Formula  Space group  System  lab value  Method  Remark  Result
SrAu4Sb  F-43m  -  -  HSE  -  calculated E$_{gap}$ 0.00 eV
In$_{3}$AuAs$_{2}$Te$_{2}$  P$\bar{4}$m2, #115  +6.75% shear strain between [110] and [001]  -  r²SCAN  -  average nearest-neighbour interatomic distance 2.673 Å; d$_{min}$(As–first shell) 2.649 Å; longest As–neighbour distance in the first coordination sphere 2.687 Å
BaLa2O3  P-3m1  -  -  AM05+U+SOC  -  near-Fermi-level density of states (DOS, window half-width ≈ 0.2 eV) 0.361 states/eV per atom
TiMo2S4Se2  P-3m1  -  -  r²SCAN+rVV10  -  stiffness matrix element C33 42.95 GPa; stiffness matrix element C44 15.58 GPa; Voigt-Reuss-Hill Poisson ratio ν$_{VRH}$ 0.209
BSi2As  I-42d  -0.75% biaxial strain in the (001) plane  -  evGW0@r²SCAN  -  calculated minimum vertical band gap 0.658 eV
NbTi2C2N  P3m1  -  -  GGA-PBEsol  -  minimum optical phonon frequency ω$_{min}$ at the Γ point (imaginary modes negative) 140.0 1/cm; basal-plane resistivity due to electron-phonon scattering at room temperature 25.18 uOhm cm; phonon-limited electrical resistivity ρ$_{c}$ at room temperature 29.82 uOhm cm; electron-phonon coupling parameter 0.675; electron mean free path at room temperature 3.972 nm
MgMnSn  P4/nmm  -  -  AM05  -  near-Fermi-level density of states (DOS, window half-width ≈ 0.2 eV) 0.741 states/eV per atom; spin polarization around the Fermi energy -23.09 %; largest local magnetic moment (spin contribution) 2.542 Bohr magnetons
FeCo2Pt6Ni3  C2/m  -  -  r²SCAN  -  formation energy -0.20 eV/atom
Sn$_{2}$AsPS$_{6}$  R3, #146  -  -  LAK  doubtful: it includes the strain energy of another functional's geometry  formation energy -0.29 eV/atom
PbAg$_{3}$Ba  Fmm2, #42  -  -  HSE  -  calculated E$_{gap}$ 0.00 eV
mercury(I) nitrite  P2$_{1}$/c, #14  at 6 GPa  -  rVV10  -  calculated minimum vertical band gap 1.365 eV
carbon dioxide  I$\bar{4}$m2, #119  -  CO2 (alpha-CO2 (cubic), Pa-3): highest zone-centre phonon = 2344 cm⁻¹ (film, 65 K, infrared transmission spectroscopy)  r²SCAN+D3(BJ)  without LO-TO splitting  highest phonon wavenumber at q = 0 (without LO–TO splitting) 1256 1/cm
BiCaBO$_{4}$  C2/m, #12  -  -  r²SCAN+D3(BJ)  doubtful: it includes the strain energy of another functional's geometry  formation energy -2.39 eV/atom
hcp Al  P63/mmc  -1.6% uniaxial strain along [0001]  unstrained Al (Fm-3m): volume = 16.41 Å³/atom (diffraction)  GGA-PBEsol  -  cell volume per atom 16.2 Å3/atom
Al$_{2}$InMgSr  Imm2, #44  -  -  DFT-LDA  -  cell volume per atom 23.5 Å3/atom
As1 Rb1 S2  Cc, No. 9  -  -  SevenNet-0 (machine-learned potential)  -  cell volume per atom 34.9 Å3/atom
BiSn$_{2}$SbS$_{5}$  R3m, #160  -  -  HSE  doubtful: the gap is so narrow that the bands may be crossed or inverted  calculated E$_{gap}$ 0.09 eV
CuRhTi$_{4}$  Cmmm, #65  -  -  HSE  -  minimum optical phonon frequency ω$_{min}$ at the Γ point (imaginary modes negative) 131.0 1/cm
cadmium metastannate  P2$_{1}$/m, #11  -2.25% uniaxial strain along [010], other dimensions held  -  r²SCAN  -  elastic strain energy 5.255 meV atom⁻¹; uniaxial stress (tension positive) -5.094 GPa
Al$_{6}$IrNiRh$_{4}$  I4/mmm, #139  -  -  r²SCAN  -  formation energy -1.05 eV/atom
Pb$_{2}$SnSi  R3m, #160  -  -  DFT-LDA  -  near-Fermi-level density of states (DOS, window half-width ≈ 0.4 eV) 0.182 states/eV per atom
palladium monoselenide  P4$_{2}$/mmc, #131  at 3 GPa  PdSe (P42/mbc) at ambient pressure: volume = 19.50 Å³/atom (153 K, diffraction)  HSE  -  cell volume per atom 21.1 Å3/atom
Cd$_{2}$MgS$_{3}$  P$\bar{3}$m1, #164  +4.5% biaxial strain in the (0001) plane  -  r²SCAN  -  cell volume per atom 20.5 Å3/atom
diarsenic triselenide  C2/m, #12  -3% uniaxial strain along [100]  -  HSE06+D3(BJ)  without LO-TO splitting  highest phonon wavenumber at q = 0 (without LO–TO splitting) 261 1/cm
MgGe$_{3}$O$_{4}$  I4mm, #107  -  -  MVS  doubtful  directional harmonic mean hole mass ⟨1/m$_{h}$*⟩⁻¹ 1.514 m_0
MgSrSi  F$\bar{4}$3m, #216  -  -  revTPSS  -  enthalpy of mixing ΔH$_{mix}$ from the Fm$\bar{3}$m end members Mg$_{2}$Si and Sr$_{2}$Si -14.55 meV atom⁻¹
VNi$_{2}$AgS$_{4}$  P$\bar{4}$2m, #111  +1.2% uniaxial strain along [110]  -  r²SCAN  -  minimum optical phonon frequency ω$_{min}$ at the Γ point (imaginary modes negative) 57.21 1/cm
Ru$_{5}$Ag$_{2}$  I4/mmm, #139  -  -  r²SCAN+SOC  -  near-Fermi-level density of states (DOS, window half-width ≈ 0.2 eV) 1.011 states/eV per atom
InCu$_{4}$La  F$\bar{4}$3m, #216  -1% biaxial strain in the (001) plane  -  GGA-PBEsol  -  calculated E$_{gap}$ 0.00 eV
Ru$_{4}$Sr$_{2}$Si$_{2}$AsP  Amm2, #38  -  -  HSE  without LO-TO splitting  highest phonon wavenumber at q = 0 (without LO–TO splitting) 417 1/cm
IrTi$_{2}$Si$_{2}$  Immm, #71  -  -  HSE  -  formation energy -0.90 eV/atom
niobium subnitride  P4$_{2}$/mnm, #136  -  -  r²SCAN  -  cell volume per atom 13.7 Å3/atom